Crystal & Space group & Theory & V/N [A^3/atom] & measured \\
\hline
tremolite Ca$_2$Mg$_5$Si$_8$O$_{24}$H$_2$ & - & r2SCAN+D4 & 10.9 & volume = 11.04 Å³/atom (diffraction) \\
Mn$_2$BaAs$_2$ & I4/mmm, no. 139 & optB88-vdW & 22.2 & - \\